DFT results

* palmierite-type V2Sr3O8: r²SCAN computed minimum direct energy gap 4.25 eV; vs measured: band gap 3.45 eV (powder, 295 K, UV-visible diffuse reflectance)
* ZnCu2SiTe2Se2 (Fmm2), T = 600 K: r²SCAN phonon thermal conductivity in the a direction inside one 100 nm grain 1.6 W/m-K, κ_L along b in a single 100 nm grain 1.7 W/m-K, lattice contribution to the thermal conductivity along c within one grain of size 100 nm 1.3 W/m-K